Simulation summary

PET-OMat-S (machine-learned potential) gives GaInAsP (P$\bar{4}$m2) (-1.5% uniaxial strain parallel to [001]) a volume of 24.9 Å³/atom.
r2SCAN+D3(BJ)-ATM predicts that GaPSSe$_{3}$ (P1) has a mean electronic relative permittivity of 6.064 and a long-wavelength refractive index (mean over directions) of 2.463.
MS-PBEl predicts that Al$_{3}$Rh$_{2}$Ti (P4/mmm) ((001) in-plane biaxial strain of +1.5%, no out-of-plane cell relaxation) has a density of states within about 0.2 eV of the Fermi level of 0.406 states/eV per atom, an energy relative to the unstrained cell of 6.810 meV/atom and a mean in-plane stress, positive in tension of 5.334 GPa.
PBEsol predicts that In$_{2}$Ba$_{3}$As$_{2}$P$_{2}$ (C2) has a formation energy of -0.84 eV/atom.
LDA gives NbAlCa$_{2}$O$_{6}$ (I4/m) an electron effective mass of 1.36 m_e.
HSE03+SOC predicts that Au$_{2}$BaAs$_{2}$ (P2$_{1}$/m) has a theoretical band gap of 0.00 eV.
LDA predicts that SnCdPb$_{2}$Te$_{4}$ (R3m) (+2% uniaxial strain parallel to [0001]) (remark: without LO-TO splitting) has a highest zone-center phonon of 131 cm-1.
HSE06 gives Pd$_{2}$V (Immm) (-1.6% uniaxial strain parallel to [001]) a volume of 13.9 Å³/atom. As measured, unstrained Pd2V (Immm) has a volume of 14.18 Å³/atom (diffraction).
SevenNet-l3i5 (machine-learned potential) gives GaCoFeV (F$\bar{4}$3m) a formation energy of -0.31 eV/atom.
HSE06 gives WLuN$_{3}$ (Ama2) a theoretical smallest direct gap of 2.911 eV.
r2SCAN predicts that NiCu$_{3}$ (Pm$\bar{3}$m) has a density of 9.274 g/cm³, a mean distance to the nearest neighbour of 2.508 Å, a lattice constant a of 3.547 Å and a mean distance from the Ni site to its 12 nearest neighbours of 2.508 Å.
PBEsol predicts that CdAu$_{2}$I$_{4}$ (I$\bar{4}$2m) has a bulk modulus of 16 GPa.
PBEsol gives ordered MgSe$_{0.25}$Te$_{0.75}$ (R3m) ((0001)-plane biaxial strain: -2.4%) a static dielectric constant of 7.8.
modified Tersoff (force field) gives BC8 silicon ((111)-plane biaxial strain: +0.5%) an energy relative to the unstrained cell of 0.299 meV/atom and a mean in-plane stress, positive in tension of 0.554 GPa.
EAM (force field) predicts that CuNiTa (P$\bar{6}$m2) has a volume of 13.3 Å³/atom.
r2SCAN+rVV10 predicts that Mg$_{5}$CaSe$_{6}$ (C2/m) has a volume of 21.2 Å³/atom.
TPSS gives MgAs$_{2}$O$_{6}$ (P$\bar{3}$1m) a volume of 10.3 Å³/atom.
N12 predicts that Zn2STe (P3m1) (+1.5% uniaxial strain along [0001]) has a theoretical smallest direct gap of 0.446 eV.
r2SCAN predicts that Bi$_{4}$PtPd$_{3}$Lu$_{4}$ (P$\bar{4}$3m) has a lowest optical phonon at the zone centre (negative if imaginary) of 75.20 cm⁻¹.
TPSS predicts that IrSrKH$_{6}$ (F$\bar{4}$3m) has a theoretical band gap of 3.47 eV.
SevenNet-l3i5+D3(BJ) (machine-learned potential) gives Al$_{2}$Ga$_{3}$InP$_{4}$As$_{2}$ (Cm) a bulk modulus of 73 GPa.
HISS gives Al$_{6}$GaCuLa$_{2}$ (P4mm) a theoretical band gap of 0.00 eV.
PBEsol predicts that AlSc$_{3}$GeO$_{8}$ (Cm) (remark: without LO-TO splitting) has a highest zone-center phonon of 729 cm-1.
HSE06 gives PbSrLi$_{2}$As$_{2}$ (P$\bar{3}$m1) a volume of 22.7 Å³/atom.
PBEsol gives 4H-ZnS (P63mc) (+2.4% biaxial strain in the (0001) plane) a strain normal to the (0001) plane of -1.481 %.
PET-OMAD-S (machine-learned potential) predicts that YLi$_{2}$SbTe$_{3}$Se (Pm) has a transverse speed of sound in a polycrystal of 1.892 km/s and an elastic Debye temperature of 210.5 K.
LDA gives InNbHf$_{2}$ (P4/mmm) a density of states within about 0.2 eV of the Fermi level of 0.923 states/eV per atom.
PBEsol gives 4H-silicon carbide ((0001) in-plane biaxial strain of -3.6%, no out-of-plane cell relaxation) an energy relative to the unstrained cell of 56.21 meV/atom and a mean in-plane stress, positive in tension of -25.77 GPa.
HSE06 gives Ca$_{2}$Sr$_{2}$P$_{2}$S (I4/mmm) a volume of 29.1 Å³/atom.
PET-OMAD-S (machine-learned potential) gives In$_{2}$Mg$_{6}$N (Fm$\bar{3}$m) a bulk modulus of 50 GPa.
MACE-MPA-0 (machine-learned potential) gives Pd$_{2}$P$_{4}$SO$_{11}$ (P2) a volume of 15.7 Å³/atom.
PBEsol predicts that NiRhMg$_{4}$ (P4/mmm) has an elastic constant C44 of 60.81 GPa, a Drude plasma energy (mean over directions) of 5.224 eV, a Drude plasma energy (in the basal plane) of 4.973 eV, a Drude plasma energy (along c) of 5.692 eV, a resistivity times mean free path, ρλ (mean over directions) of 12.55 10⁻¹⁶ Ω m² and a resistivity times mean free path, ρλ (in the basal plane) of 12.63 10⁻¹⁶ Ω m².